{"formula": "La2HfO5", "sg": "Pnma", "xc": "hybrid DFT (HSE06)", "calculated min. direct gap [eV]": 5.63, "ρ_calc [g/cc]": 6.82, "energy relative to competing phases [meV atom⁻¹]": 25}
{"formula": "Ba3Sn2O7", "sg": "I4/mmm, #139", "xc": "r2SCANh", "calculated min. direct gap [eV]": 3.88, "ρ_calc [g/cc]": 6.87, "energy relative to competing phases [meV atom⁻¹]": -1}
{"formula": "zinc-blende InAs", "sg": "F-43m, #216", "xc": "hybrid DFT (HSE06)", "calculated min. direct gap [eV]": 0.43, "calculated band gap including spin-orbit coupling [eV]": 0.30, "experiment": "band gap 0.36 eV (zinc blende), band gap 0.42 eV (zinc blende)"}
{"formula": "K2GeH6", "sg": "Fm-3m, #225", "xc": "hybrid DFT (HSE06)", "calculated min. direct gap [eV]": 2.46}
{"formula": "SrFeN2", "sg": "P-1, #2", "xc": "hybrid DFT (HSE06)", "calculated min. direct gap [eV]": 1.09, "calculated band gap including spin-orbit coupling [eV]": 1.02}
{"formula": "Lu3CuO6", "sg": "P-1, #2", "xc": "r2SCAN+U", "calculated min. direct gap [eV]": 0.98, "calculated band gap including spin-orbit coupling [eV]": 0.50}
{"formula": "BaCoTeO6", "sg": "P312, #149", "xc": "hybrid DFT (HSE06)", "calculated min. direct gap [eV]": 3.07}
{"formula": "CaSc2O4", "sg": "Pnma, #62", "xc": "hybrid DFT (HSE06)", "calculated min. direct gap [eV]": 5.25, "ρ_calc [g/cc]": 3.92, "energy relative to competing phases [meV atom⁻¹]": -7, "experiment": "density 3.89 g/cm³"}
{"formula": "wurtzite ZnO", "xc": "r2SCANh", "calculated min. direct gap [eV]": 2.15, "ρ_calc [g/cc]": 5.75, "energy relative to competing phases [meV atom⁻¹]": -995, "experiment": "band gap 3.3 eV (hexagonal), density 5.68 g/cm³ (hexagonal (6mm), single crystal)"}
{"formula": "Nb2Sb4O11", "sg": "P-1, #2", "xc": "DFT (r2SCAN)", "calculated min. direct gap [eV]": 2.79}
{"formula": "corundum-type Rh2O3", "xc": "PBE0", "calculated min. direct gap [eV]": 3.51, "ρ_calc [g/cc]": 8.09, "energy relative to competing phases [meV atom⁻¹]": -170, "experiment": "density 8.2 g/cm³ (hexagonal, 298 K); Rh2O3 (III, Pbca): band gap 1.2 eV"}
{"formula": "alpha-NaFeO2-type SrHfN2", "sg": "R-3m, #166", "xc": "hybrid DFT (HSE06)", "calculated min. direct gap [eV]": 1.86}
{"formula": "Bi2SnTe4", "sg": "R-3m", "xc": "hybrid DFT (HSE06)", "calculated min. direct gap [eV]": 0.85}
{"formula": "Sr3Al2P4", "sg": "C2/c, #15", "xc": "hybrid DFT (HSE06)", "calculated min. direct gap [eV]": 1.95}
{"formula": "Cd3Te2S", "sg": "Imm2, #44", "xc": "r2SCAN+rVV10", "calculated min. direct gap [eV]": 0.98}
{"formula": "In2SnSe", "sg": "I-42d", "xc": "HSEsol", "calculated min. direct gap [eV]": 0.16, "calculated band gap including spin-orbit coupling [eV]": 0.07, "ρ_calc [g/cc]": 5.56, "energy relative to competing phases [meV atom⁻¹]": 57}